Formula, Symmetry, Case, Method, Result, observed
Na2Zn2CSe, "P4mm, No. 99", -, DFT-PBEsol, cell parameter a 3.831 angstrom; crystallographic density Dx 4.298 g/cm3; average nearest-neighbor distance 2.444 angstrom; shortest Na–neighbor distance in the first coordination shell 2.820 angstrom, -
SnGeO4, "P-3m1, No. 164", -2% biaxial strain in the (0001) plane, rVV10, cell parameter a 3.051 angstrom; c-axis lattice parameter 9.139 angstrom; crystallographic density Dx 5.754 g/cm3; average nearest-neighbor distance 2.041 angstrom; shortest Sn–neighbor distance in the first coordination shell 2.083 angstrom; longest Sn–neighbour distance in the first coordination sphere 2.083 angstrom, -
Mg2Cd2SeTe3, Cm, +1.6% uniaxial strain along [001], DFT (r2SCAN), cell parameter a 16.72 angstrom; b lattice parameter 4.491 angstrom; c-axis lattice parameter 7.939 angstrom; crystallographic density Dx 4.651 g/cm3; average nearest-neighbor distance 2.721 angstrom; shortest Se–neighbor distance in the first coordination shell 2.639 angstrom, -
In5GaN6, Cm, -, DFT-PBE, cell parameter a 6.077 angstrom; b lattice parameter 10.54 angstrom; c-axis lattice parameter 6.076 angstrom; crystallographic density Dx 6.587 g/cm3; average nearest-neighbor distance 2.092 angstrom; lattice angle β of the conventional cell 109.4 degrees, -
klockmannite CuSe, "P63/mmc, No. 194", -, DFT-PBE, cell parameter a 4.032 angstrom; c-axis lattice parameter 17.55 angstrom; crystallographic density Dx 5.745 g/cm3; average nearest-neighbor distance 2.392 angstrom; shortest Se–neighbor distance in the first coordination shell 2.328 angstrom; longest Se–neighbour distance in the first coordination sphere 2.497 angstrom, "a = 3.939, c = 17.25 Å (powder, X-ray diffraction), density 5.99 g/cm³ (298 K)"
Ba2Y2Ni4O11, Cmmm, -, PBE+U, cell parameter a 7.869 angstrom; b lattice parameter 15.31 angstrom; c-axis lattice parameter 3.832 angstrom, -
K2OsCl5Br, "I4mm, No. 107", +1.5% biaxial strain in the (001) plane, DFT-PBE, cell parameter a 7.209 angstrom; c-axis lattice parameter 9.993 angstrom; crystallographic density Dx 3.361 g/cm3; average nearest-neighbor distance 2.640 angstrom; shortest Cl–neighbor distance in the first coordination shell 2.352 angstrom; longest Cl–neighbour distance in the first coordination sphere 2.357 angstrom, -
SnSiO4, "P21, No. 4", -, DFT-PBEsol, cell parameter a 5.330 angstrom; b lattice parameter 4.237 angstrom; c-axis lattice parameter 7.807 angstrom; crystallographic density Dx 3.970 g/cm3; average nearest-neighbor distance 1.745 angstrom; lattice angle β of the conventional cell 90.07 degrees, -
AlSiGeTaO8, I-4m2, -0.5% biaxial strain in the (001) plane, DFT (r2SCAN), cell parameter a 6.225 angstrom; c-axis lattice parameter 6.192 angstrom; crystallographic density Dx 6.044 g/cm3; average nearest-neighbor distance 1.724 angstrom; shortest Ge–neighbor distance in the first coordination shell 1.756 angstrom; longest Ge–neighbour distance in the first coordination sphere 1.756 angstrom, -
CdGeSb2Se5, "P3m1, No. 156", -0.5% biaxial strain in the (0001) plane, rev-vdW-DF2, cell parameter a 4.040 angstrom; c-axis lattice parameter 16.02 angstrom; crystallographic density Dx 6.038 g/cm3; average nearest-neighbor distance 2.815 angstrom; shortest Cd–neighbor distance in the first coordination shell 2.829 angstrom; longest Cd–neighbour distance in the first coordination sphere 2.844 angstrom, -
intermetallic GaAl2, "P-3m1, No. 164", -, DFT-PBEsol, cell parameter a 2.864 angstrom; c-axis lattice parameter 7.036 angstrom; crystallographic density Dx 4.109 g/cm3; average nearest-neighbor distance 2.852 angstrom; shortest Ga–neighbor distance in the first coordination shell 2.864 angstrom; longest Ga–neighbour distance in the first coordination sphere 2.882 angstrom, -
AuCoO3 (gold cobalt oxide), "Cmcm, No. 63", -, PBE+U, cell parameter a 3.429 angstrom; b lattice parameter 5.727 angstrom; c-axis lattice parameter 12.24 angstrom, -
BaLa2HfO6 (barium lanthanum hafnium oxide), "R32, No. 155", at 6 GPa, DFT-PBEsol, cell parameter a 6.168 angstrom; c-axis lattice parameter 14.75 angstrom; crystallographic density Dx 7.071 g/cm3; average nearest-neighbor distance 2.155 angstrom; mean bond length between the La site and its 6 nearest neighbours 2.351 angstrom, -
intermetallic Fe2Co2PtNi, "Amm2, No. 38", -2% biaxial strain in the (001) plane, DFT-PBE, cell parameter a 2.829 angstrom; b lattice parameter 5.539 angstrom; c-axis lattice parameter 18.53 angstrom; crystallographic density Dx 11.06 g/cm3; average nearest-neighbor distance 2.454 angstrom; shortest Pt–neighbor distance in the first coordination shell 2.650 angstrom, -
Ge7Si3, "Imm2, No. 44", -, DFT-PBEsol, cell parameter a 3.966 angstrom; b lattice parameter 19.82 angstrom; c-axis lattice parameter 5.605 angstrom; crystallographic density Dx 4.468 g/cm3; average nearest-neighbor distance 2.405 angstrom, -
monoclinic Ag2Te, -, +1.5% biaxial strain in the (001) plane, DFT-PBE, cell parameter a 8.136 angstrom; b lattice parameter 4.598 angstrom; c-axis lattice parameter 9.040 angstrom; crystallographic density Dx 7.994 g/cm3; average nearest-neighbor distance 2.876 angstrom; shortest Ag–neighbor distance in the first coordination shell 2.852 angstrom, "Ag2Te (monoclinic beta phase, P21/c): a = 8.162, b = 4.467, c = 8.973 Å (P21/c setting, on the paper's own axes); unstrained Ag2Te (P21/c): density 8.32 g/cm³"
KBiNb2O6 (potassium bismuth niobium oxide), "P4/mmm, No. 123", at 5 GPa, DFT-PBE, cell parameter a 4.001 angstrom; c-axis lattice parameter 8.082 angstrom; crystallographic density Dx 6.801 g/cm3; average nearest-neighbor distance 2.165 angstrom; shortest Bi–neighbor distance in the first coordination shell 2.823 angstrom; longest Bi–neighbour distance in the first coordination sphere 2.829 angstrom, -
EuAu3AlGe6 (europium gold aluminum germanide), "R-3c, No. 167", -, PBE+U, cell parameter a 8.643 angstrom; c-axis lattice parameter 20.94 angstrom, -
ScIn2YN4 (scandium indium yttrium nitride), "P3m1, No. 156", -1.5% biaxial strain in the (11-20) plane, DFT (r2SCAN), cell parameter a 3.627 angstrom; c-axis lattice parameter 10.79 angstrom; crystallographic density Dx 5.577 g/cm3; average nearest-neighbor distance 2.142 angstrom; shortest In–neighbor distance in the first coordination shell 2.173 angstrom; longest In–neighbour distance in the first coordination sphere 2.200 angstrom, -
GaBP2, R3m, at 4.5 GPa, DFT-PBEsol, cell parameter a 3.460 angstrom; c-axis lattice parameter 17.41 angstrom; crystallographic density Dx 3.932 g/cm3; average nearest-neighbor distance 2.046 angstrom; mean bond length between the Ga site and its 4 nearest neighbours 2.244 angstrom, -
intermetallic Nb2Co3Ag, "R-3m, No. 166", -1% uniaxial strain along [1-100], DFT-PBE, cell parameter a 4.823 angstrom; c-axis lattice parameter 12.63 angstrom; crystallographic density Dx 9.152 g/cm3; average nearest-neighbor distance 2.561 angstrom; shortest Nb–neighbor distance in the first coordination shell 2.804 angstrom; longest Nb–neighbour distance in the first coordination sphere 3.102 angstrom, -
WMoSe4 (tungsten molybdenum selenide), "P-6m2, No. 187", -1.6% biaxial strain in the (0001) plane, PBE+D3(BJ), cell parameter a 3.227 angstrom; c-axis lattice parameter 12.84 angstrom; crystallographic density Dx 8.541 g/cm3; average nearest-neighbor distance 2.523 angstrom; shortest W–neighbor distance in the first coordination shell 2.527 angstrom; longest W–neighbour distance in the first coordination sphere 2.527 angstrom, -
AgCu2Al, R-3m, -, DFT-PBE, cell parameter a 4.295 angstrom; c-axis lattice parameter 21.13 angstrom; crystallographic density Dx 7.732 g/cm3; average nearest-neighbor distance 2.553 angstrom; shortest Al–neighbor distance in the first coordination shell 2.598 angstrom; longest Al–neighbour distance in the first coordination sphere 2.928 angstrom, -
MgZnSi2N4, "P21, No. 4", -4.5% uniaxial strain along [001], DFT-PBE, cell parameter a 5.371 angstrom; b lattice parameter 5.106 angstrom; c-axis lattice parameter 6.109 angstrom; crystallographic density Dx 4.002 g/cm3; average nearest-neighbor distance 1.815 angstrom; shortest Si–neighbor distance in the first coordination shell 1.732 angstrom, -